Computed values

DFT (LDA) predicts that Sr3Al2In4 [No. 12] has an atomic volume of 27.0 Å^3/atom.
DFT-r2SCAN predicts that ScFe3B2 [P6/mmm] (remark: doubtful) has an atomic volume of 10.7 Å^3/atom.
Measurements on LuRbO2 (R-3m) find a volume of 15.98 Å³/atom (diffraction). DFT-PBEsol gives LuRbO2 [No. 166] an atomic volume of 18.3 Å^3/atom.
DFT-r2SCAN predicts that Ge6SSe4Te [No. 8] (under 4.5 GPa) has an atomic volume of 21.6 Å^3/atom.
r2SCAN+D3(BJ) predicts that Pb4H6Cl10Si4 [P-1] has an atomic volume of 25.6 Å^3/atom.
DFT-r2SCAN gives BAlSb2 [No. 8] an atomic volume of 20.0 Å^3/atom.
In experiments on unstrained PbZrO3 (Pbam), the volume is 14.27 Å³/atom (100 K, diffraction). DFT-HSE06 gives lead zirconate [No. 11] (uniaxially strained by -2.4% along [010]) an atomic volume of 13.8 Å^3/atom.
rev-vdW-DF2 gives Hg2CaGe [No. 225] an atomic volume of 23.2 Å^3/atom.